First-principles data

[rVV10] CrMo3S4Se4 (P3m1): cell length a = 3.260 Å, unit-cell edge length c = 25.38 Å
[PBEsol] B2 AlIr, Cd_Al, 1 out of 16: cell length a = 3.003 Å, doped-site bond distance d_avg, averaged over the 8 nearest neighbours = 2.679 Å, relative variation of the volume per atom = 1.300 %
[r2SCAN] RuTiTe (F-43m), As_Te, 1 out of 8: cell length a = 6.079 Å, doped-site bond distance d_avg, averaged over the 4 nearest neighbours = 2.594 Å, relative variation of the volume per atom = -1.283 %
[PBEsol] AlGaIn2P4 (P1), ε_biaxial = -2%, strain plane (001) in the ordered-cell basis: cell length a = 3.918 Å, unit-cell parameter b = 6.787 Å, unit-cell edge length c = 7.045 Å
[r2SCAN] C15 Pt2Sr, Y_Sr, 1 out of 8: cell length a = 7.807 Å, doped-site bond distance d_avg, averaged over the 16 nearest neighbours = 3.235 Å, relative variation of the volume per atom = -0.760 %
[r2SCAN] Hf3CN2 (P-3m1): cell length a = 3.224 Å, unit-cell edge length c = 7.880 Å
[r2SCAN] monoclinic tungsten trioxide (P21/c): cell length a = 7.571 Å, unit-cell parameter b = 7.349 Å, unit-cell edge length c = 7.759 Å [observed: a = 7.297, b = 7.528, c = 7.68 Å (monoclinic, powder, P21/n setting, XRD Rietveld refinement, on the paper's own axes)]
[PBEsol] potassium iodide (KI) (Immm), Te_I, doped with 12.5% tellurium and biaxially strained by -2.25% in the (110) plane: cell length a = 4.849 Å, unit-cell parameter b = 5.088 Å, unit-cell edge length c = 6.857 Å, doped-site bond distance d_avg, averaged over the 6 nearest neighbours = 3.505 Å, relative variation of the volume per atom = 0.642 %